{"compound": "Co7Ge4", "space_group": "P-6m2, hexagonal", "system": "(0001) plane strained biaxially by +1%", "method": "DFT-LDA", "electronic DOS in a window of about ±0.4 eV centered on the Fermi energy [states/eV per atom]": 1.145, "spin polarization around the Fermi energy [%]": -23.34, "largest local spin magnetic moment μ_spin [μB]": 0.825, "E(ε) − E(0) [meV per atom]": 3.216, "mean biaxial stress (tension positive) [GPa]": 4.428}
{"compound": "NbMo3S8", "space_group": "P-6m2, hexagonal", "method": "DFT-LDA", "electronic DOS in a window of about ±0.4 eV centered on the Fermi energy [states/eV per atom]": 0.190}
{"compound": "Ti2Te3", "space_group": "P-31c, trigonal", "system": "at the lattice parameters of Cr2Te3", "method": "r2SCAN meta-GGA", "electronic DOS in a window of about ±0.4 eV centered on the Fermi energy [states/eV per atom]": 0.641}
{"compound": "CrZrHfN3", "space_group": "P3m1, trigonal", "system": "under uniaxial strain of +1.5% in the [1-100] direction, other dimensions fixed", "method": "DFT (PBEsol)", "electronic DOS in a window of about ±0.4 eV centered on the Fermi energy [states/eV per atom]": 0.316, "largest local spin magnetic moment μ_spin [μB]": 1.963, "E(ε) − E(0) [meV per atom]": 3.557, "σ (uniaxial, tension positive) [GPa]": 7.425}
{"compound": "TaSi2C3", "space_group": "P3m1, trigonal", "method": "AM05", "remark": "doubtful", "electronic DOS in a window of about ±0.4 eV centered on the Fermi energy [states/eV per atom]": 0.204}
{"compound": "ReSSe", "space_group": "P-6m2", "system": "on the lattice of WSSe", "method": "PBE+D3(BJ)", "electronic DOS in a window of about ±0.4 eV centered on the Fermi energy [states/eV per atom]": 0.808, "spin polarization around the Fermi energy [%]": 2.64, "largest local spin magnetic moment μ_spin [μB]": 0.285}
{"compound": "Fe", "space_group": "I4/mmm, tetragonal", "system": "[100] axis strained uniaxially by -1.6%", "method": "DFT (PBE)", "electronic DOS in a window of about ±0.4 eV centered on the Fermi energy [states/eV per atom]": 1.238, "largest local spin magnetic moment μ_spin [μB]": 1.564, "E(ε) − E(0) [meV per atom]": 4.595, "σ (uniaxial, tension positive) [GPa]": -8.750, "measured": "unstrained Fe (γ, Fm-3m): ordered moment = 0.7 μB (for Fe, neutron diffraction)"}
{"compound": "ReNb2WS8", "space_group": "P-6m2, hexagonal", "method": "optB86b-vdW", "electronic DOS in a window of about ±0.4 eV centered on the Fermi energy [states/eV per atom]": 0.525}
{"compound": "MnTe", "space_group": "Fm-3m, cubic", "system": "collinear AFM, moments changing sign from one (001) plane to the next", "method": "DFT (PBEsol)", "electronic DOS in a window of about ±0.4 eV centered on the Fermi energy [states/eV per atom]": 0.679, "largest local spin magnetic moment μ_spin [μB]": 3.987, "energy relative to the FM-initialized state [meV per Mn atom]": 3.21, "measured": "MnTe (P63/mmc): ordered moment = 4.62 μB (single crystal, for Mn, 2 K, single-crystal neutron diffraction)"}
{"compound": "Nb2LiO5", "space_group": "Cmcm, orthorhombic", "system": "at the lattice parameters of LiV2O5", "method": "r2SCAN meta-GGA", "electronic DOS in a window of about ±0.4 eV centered on the Fermi energy [states/eV per atom]": 0.211}
{"compound": "ordered ReSe1.25Te0.75", "space_group": "P3m1, trigonal", "method": "PBE+D3(BJ)", "electronic DOS in a window of about ±0.4 eV centered on the Fermi energy [states/eV per atom]": 0.776, "spin polarization around the Fermi energy [%]": 4.61, "largest local spin magnetic moment μ_spin [μB]": 0.395}
{"compound": "lacunar spinel GaMo4Se8", "method": "r2SCAN meta-GGA", "remark": "doubtful", "electronic DOS in a window of about ±0.4 eV centered on the Fermi energy [states/eV per atom]": 0.351, "spin polarization around the Fermi energy [%]": -44.68}
{"compound": "W3NbS8", "space_group": "P6_3/mmc, hexagonal", "method": "r2SCAN+SOC", "electronic DOS in a window of about ±0.4 eV centered on the Fermi energy [states/eV per atom]": 0.229}
{"compound": "Fe2CoO4", "space_group": "Fd-3m, cubic", "system": "pressurized to 5 GPa", "method": "DFT (PBEsol)", "electronic DOS in a window of about ±0.4 eV centered on the Fermi energy [states/eV per atom]": 0.793, "spin polarization around the Fermi energy [%]": -91.33, "largest local spin magnetic moment μ_spin [μB]": 2.123}
{"compound": "NbHf5CN5", "space_group": "P3m1, trigonal", "method": "r2SCAN meta-GGA", "electronic DOS in a window of about ±0.4 eV centered on the Fermi energy [states/eV per atom]": 0.291}
{"compound": "Ti6ZrN7", "space_group": "C2/m, monoclinic", "system": "(001) plane strained biaxially by +1.5%", "method": "DFT (PBE)", "electronic DOS in a window of about ±0.4 eV centered on the Fermi energy [states/eV per atom]": 0.420}